Ti₃Nb₂Cr₃N₈ (Pm, #6) by DFT-PBEsol → density of states within about 0.4 eV of the Fermi energy 0.450 states/eV per atom, spin polarization near the Fermi level 2.86 %, maximum spin magnetic moment on a single atom 1.829 Bohr magnetons
Ta₃WHfC₅ (Imm2, #44) by DFT-PBE → density of states within about 0.2 eV of the Fermi energy 0.329 states/eV per atom
In₃GaAlP₅ (R3m, #160) by DFT-r2SCAN → cell length a 4.047 angstrom, cell length c 49.73 angstrom, density 4.210 g/cm3, mean nearest-neighbor separation 2.436 angstrom
Ta2NbPO10 (Pmm2) by DFT-r2SCAN → computed bandgap 0.81 eV
Cs₂SnBr₃I₃ (Fmm2, #42), shear strain of +4.5% between the [001] and [010] directions by DFT-PBEsol (remark: doubtful: the gap is so narrow that the bands may be inverted) → harmonic mean of the directional hole effective masses 0.632 m0
Hf₂MoCN₂ (P3m1, #156), under biaxial strain of -1.5% in the (0001) plane by PBE+rVV10L → cell volume per atom 11.2 Å³/atom
Ru₂Ni (P3̄m1, #164) by vdW-DF-C09 → density of states within about 0.2 eV of the Fermi energy 1.421 states/eV per atom, ⟨vF⟩ 3.643 10⁵ m/s
Pd₄SiGe₃ (Pm, #6), 5 GPa by DFT-PBEsol → cell volume per atom 15.0 Å³/atom
AuCu I, under biaxial strain of +1% in the (001) plane by DFT-PBE → density of states within about 0.2 eV of the Fermi energy 0.315 states/eV per atom, ⟨vF⟩ 11.31 10⁵ m/s
Ga₂NP (P6̄m2, #187) by r²SCAN+D3(BJ) → density of states within about 0.2 eV of the Fermi energy 0.020 states/eV per atom
SiO2 (C2/c), -3% uniaxial strain along [001] by DFT-PBE → cell length a 9.020 angstrom, b-axis length 4.968 angstrom, cell length c 8.689 angstrom, density 2.205 g/cm3, mean nearest-neighbor separation 1.619 angstrom, minimum distance from O to its nearest neighbors 1.612 angstrom; vs experiment: unstrained SiO2 (amorphous, fused quartz glass): density 2.2 g/cm³ (293 K)
Sr₂RhO₄ (I4/mmm, #139) by DFT-PBE → net spin moment 0.11 Bohr magnetons per atom
IrCo₂NiAl₄ (Pmmm, #47), under biaxial strain of -1.5% in the (001) plane by DFT-PBEsol → cell volume per atom 11.9 Å³/atom
Ga5AlAs6 (P3m1) by DFT (LDA) → formation energy -0.36 eV per atom
GaAl₃N₄ (P4̄m2, #115), -3.6% equibiaxial strain in (110), other strain components zero by HSE06@PBE → computed bandgap 4.46 eV; vs experiment: GaAl3N4 (alloy, P63mc): band gap 5.2 eV (film, doped, 295 K, photoluminescence)
NbMoS4 (P-6m2) by PBE+D3(BJ) → cell volume per atom 17.9 Å³/atom
Eu2STe (P4/mmm), +2% uniaxial strain along [001] by MACE-MPA-0 (machine-learned potential) → strain energy Es 3.470 meV/atom, uniaxial normal stress (compression negative) 1.753 GPa
Ga₂AlAs₃ (P3m1, #156) by GW (G0W0 from PBE) → computed smallest direct gap 1.204 eV
InGa₂AlO₆ (R3, #146) by DFT-r2SCAN (remark: doubtful: it includes the strain energy of another functional's geometry) → formation energy -2.32 eV per atom
NiFe (P4mm, #99), P4mm before relaxation by DFT-PBE → density of states within about 0.2 eV of the Fermi energy 0.766 states/eV per atom, spin polarization near the Fermi level -46.55 %, maximum spin magnetic moment on a single atom 2.656 Bohr magnetons; vs experiment: Fe0.5Ni0.5 (alloy, Fm-3m): ordered moment 2.54 μB (single crystal, for Fe, 300 K, disordered, neutron scattering)
Ga₂AsSb (P3m1, #156) by PET-MAD-S 1.6 (machine-learned potential) → min. optical phonon freq. at Γ (imag. as negative) 56.30 1/cm
Sn₂Si₃ (C2/m, #12) by DFT-r2SCAN → cell length a 21.39 angstrom, b-axis length 4.165 angstrom, cell length c 5.905 angstrom, density 4.219 g/cm3, mean nearest-neighbor separation 2.455 angstrom, interaxial angle β in the conventional cell 105.7 °
Cu2O (Pn-3m), +1% uniaxial strain along [110] by DFT-PBEsol → effective mass of electrons 0.94 m0; vs experiment: unstrained Cu2O (Pn-3m): electron mass 0.96 m_e
Ti₃Ag (Pm3̄m, #221) by DFT-PBE → cell volume per atom 17.2 Å³/atom; vs experiment: Ti3Ag (P4/mmm): volume 17.31 Å³/atom (diffraction)
Pb₂ZrTiO₆ (P4/mmm, #123), 5 GPa by DFT (LDA) → cell volume per atom 12.5 Å³/atom
Zr₂CoAg (Amm2, #38) by DFT-PBE → cell length a 4.241 angstrom, b-axis length 3.326 angstrom, cell length c 10.55 angstrom, density 7.795 g/cm3, mean nearest-neighbor separation 2.652 angstrom, minimum distance from Ag to its nearest neighbors 2.803 angstrom
HfCoSi₂ (Pmmm, #47) by DFT-PBEsol → cell volume per atom 13.6 Å³/atom
In₂SbBi (R3m, #160), +1.6% equibiaxial strain in (0001), other strain components zero by DFT-PBEsol → strain energy Es 5.016 meV/atom, mean in-plane normal stress in the tension-positive convention 1.348 GPa
Pb2CGe (P-4m2) by DFT-r2SCAN (remark: without LO-TO splitting) → highest-frequency Γ mode without LO–TO splitting 431 1/cm
Ge₄SSe₂Te (Pm, #6), under biaxial strain of -2% in the (001) plane by rev-vdW-DF2 → strain energy Es 6.123 meV/atom, mean in-plane normal stress in the tension-positive convention -2.012 GPa
TbFe4B (P6/mmm) by DFT-PBE → formation energy -0.23 eV per atom
Mn2SeTe (P-6m2) by PET-OMat-S (machine-learned potential) (remark: without LO-TO splitting) → highest-frequency Γ mode without LO–TO splitting 161 1/cm